We ran HSEsol on Mn3Ga2Si (space group Cmmm) and found that its calculated bandgap is 0.00 eV.
When VSe (space group No. 63) is calculated with PBEsol, the calculated bandgap is 0.23 eV.
We ran PBEsol on Pd5SnGe (space group No. 123) and found that its formation energy is -0.55 eV/atom.
When Be3Zn4S5Se2 (space group No. 160) is calculated with r2SCAN, the formation energy is -0.98 eV/atom.
We ran PBEsol on Pd2NiSi2 (space group No. 156) and found that its lattice parameter a is 3.700 Å, its lattice parameter c is 12.71 Å, its density is 7.224 g/cc and its mean nearest-neighbor separation is 2.395 Å.
We ran HSE06 on MnNi2InN (space group No. 123) and found that its DOS within ~0.2 eV of E_F is 0.213 states/eV per atom, its spin polarization P close to the Fermi level is -41.75 % and its maximum local spin moment is 3.621 μ_B.
We ran MACE-MPA-0 (machine-learned potential) on TaNb2WC4 (space group R3m) (R3m order with 10% unlike pairs) and found that its formation energy is -0.37 eV/atom.
When As2SSe2 (space group No. 166) (under uniaxial strain of -1.2% in the [11-20] direction) is calculated with rev-vdW-DF2, the reciprocal of the direction-averaged inverse hole effective mass is 0.218 m0, the energy relative to the unstrained structure is 1.039 meV/atom and the axial stress under uniaxial loading (tensile positive) is -1.233 GPa.
When Pd3WSe5 (space group No. 146) is calculated with M06-SX, the calculated bandgap is 0.00 eV.
We ran SevenNet-l3i5 (machine-learned potential) on Nb3As2 (space group No. 83) and found that its lowest zone-center optical phonon frequency (negative if imaginary) is 53.87 1/cm.
When LaZnGa2Al4 (space group No. 123) is calculated with PBEsol, the formation energy is -0.30 eV/atom.
We ran r2SCAN on NiFe3O6 (space group No. 65) and found that its net magnetic moment μ is 0.52 μB/atom.
When MgSiO3 post-perovskite (space group Cmcm) (-1.2% uniaxial strain along [100]) is calculated with HSE06, the calculated bandgap is 7.21 eV. Experimentally, unstrained MgSiO3 (enstatite, Pbca) has a band gap of 8.8 eV (300 K, normal-incidence specular reflectance).
We ran LAK on Ni2O3 (space group No. 206) (remark: doubtful: it includes the strain energy of another functional's geometry) and found that its formation energy is -1.24 eV/atom. In the lab, Ni2O3 (phase not stated) shows a formation enthalpy of -490 kJ/mol, or -1.02 eV/atom (298 K).
We ran PBEsol on hexagonal Gd2O2S (space group P-3m1) (+1.5% biaxial strain in the (11-20) plane) and found that its V/N is 17.0 Å³ per atom. When unstrained Gd2O2S (P-3m1) is measured, the volume is 17.12 Å³/atom (diffraction).
When Ge3AsO4F3 (space group No. 146) (4 GPa) is calculated with r2SCAN, the reciprocal of the direction-averaged inverse hole effective mass is 3.137 m0.
When ZrTi3Se6Te2 (space group No. 156) is calculated with LDA, the DOS within ~0.4 eV of E_F is 0.419 states/eV per atom.
We ran rev-vdW-DF2 on Fe2AsI (space group No. 160) (6 GPa) and found that its volumetric strain is -13.47 %.
We ran PBEsol on CrPt6Cu (space group No. 123) (P4/mmm atomic arrangement with 33% mixed pairs) and found that its energy relative to the ordered Fm-3m structure is -16.67 meV/atom.
We ran optB88-vdW on CoSn2 (space group No. 140) and found that its V/N is 19.1 Å³ per atom. In the lab, it shows a volume of 18.42 Å³/atom (diffraction).
We ran TPSS on BAlN2 (space group No. 29) and found that its calculated bandgap is 4.59 eV.
When H2Ca2O3 (space group No. 164) (under uniaxial strain of -1.6% in the [11-20] direction) is calculated with LDA (remark: doubtful), the reciprocal of the direction-averaged inverse hole effective mass is 1.367 m0.
When Ba3ZnSe4 (space group No. 167) (under uniaxial strain of +1.6% in the [0001] direction) is calculated with B1WC, the calculated min. direct gap is 2.734 eV and the median optical transition energy is 6.467 eV.
We ran PBEsol+DMFT on MnAl (space group Pm-3m) and found that its calculated bandgap is 0.00 eV.
We ran PBEsol on Mg2SnO4 (space group No. 12) and found that its formation energy is -2.30 eV/atom.
We ran HSE06 on TaPt2Al2Ge (space group No. 139) and found that its formation energy is -0.63 eV/atom.
We ran HSE06@PBE on MgIn2S4 (space group No. 186) and found that its calculated bandgap is 1.48 eV.
We ran HSE06 on Sc2SbS (space group No. 59) and found that its V/N is 21.7 Å³ per atom.
When antiperovskite Co4N (under uniaxial strain of -1% in the [001] direction) is calculated with PBEsol+DMFT, the maximum dynamically screened moment of a d shell in the paramagnetic state is 1.698 μ_B and the instantaneous d-shell moment (maximum over sites) is 1.904 μ_B.
We ran HSE06 on CsPbI3 (space group Cmcm) and found that its photon energy at which the absorption coefficient reaches 10 μm⁻¹ is 3.298 eV, its reflectance (589 nm) is 15.65 %, its index of refraction at 589 nm is 2.309, its optical constant k at λ = 589 nm is 0.000, its index of refraction at 193 nm is 1.438 and its optical constant k at λ = 193 nm is 0.538. Experiment gives CsPbI3 (phase not stated) a refractive index of 2.46 (at 435 nm).
We ran HISS on HfIrIn5 (space group P4/mmm) and found that its V/N is 21.4 Å³ per atom.
We ran rev-vdW-DF2 on PdS2Br6 (space group P-1) (at 4 GPa) and found that its calculated min. direct gap is 0.776 eV.